Calculated properties

Compound; Space group; Case; Functional; Remark; Atomic volume [Å3/atom]; measured
AlHfPd2; P4/mmm; -; HSE; -; 16.1; -
Ba2ZrSnO6; P4/mmm; -; r²SCAN; -; 14.5; -
Na2CaHfTe4; P2/m; at p = 8 GPa; rev-vdW-DF2; -; 25.3; -
SrAl2; P6/mmm; -; GGA-PBEsol; -; 25.6; -
Li4H2O2BrCl; Pm; -; vdW-DF-C09; -; 11.9; -
AgCu2AsTe4; I-42m; -; r²SCAN; -; 28.0; -
HfZrTiS6; P3m1; -1.5% strain applied along the [11-20] axis; PET-OMat-S+D3(BJ) (machine-learned potential); -; 20.4; -
La2Pt2O3N; Fmmm; -; MACE-MPA-0 (machine-learned potential); doubtful: it relaxed to a cell whose proportions differ from the given one's by over 8%; 14.7; -
W2PtPd3; Pmm2; -; HSE; -; 14.8; -
HfZrSe2Te2; P-3m1; +0.5% biaxial strain in the (0001) plane; vdW-DF3-opt1; -; 27.1; -
TaNbAsP; Pmm2; -1% biaxial strain in the (001) plane; r²SCAN; -; 16.5; -
Tl2HgSiSe4; I-42m; at p = 2 GPa; MACE-MPA-0 (machine-learned potential); -; 27.2; -
Ti3SnO8; Immm; -; rigid-ion Morse (force field); -; 10.8; -
ZnIn4P4Se; R3m; -; HSE; -; 25.3; -
Al4Se5S; P1; -; GGA-PBEsol; -; 23.9; -
Sr2Ag2Al; Immm; -; TM; -; 26.5; -
CsTiO6I; P312; -; MACE-MPA-0+D3(BJ) (machine-learned potential); -; 17.8; -
CdZnIn4O8; R3m; ε_biax = -0.8% in the (0001) plane; r2SCAN+rVV10; -; 13.0; -
TaAl; P213; -; rMS-RPBEl; -; 17.2; -
Sc2PbSnO6; R3; -; GGA-PBEsol; -; 12.9; -
Sr2Y2AgAuSe6; Amm2; -; r2SCAN+SOC; -; 25.6; -
cooperite (PtS); -; -1% strain applied along the [100] axis; PET-OMat-S (machine-learned potential); -; 18.9; unstrained PtS (P42/mmc): volume 18.36 Å³/atom (diffraction)
MnSi2; P6422; -; r²SCAN; -; 11.5; -
TiF2; R3m; -; vdW-DF3-opt2; -; 11.5; TiF2 (Fm-3m): volume 11.42 Å³/atom (diffraction)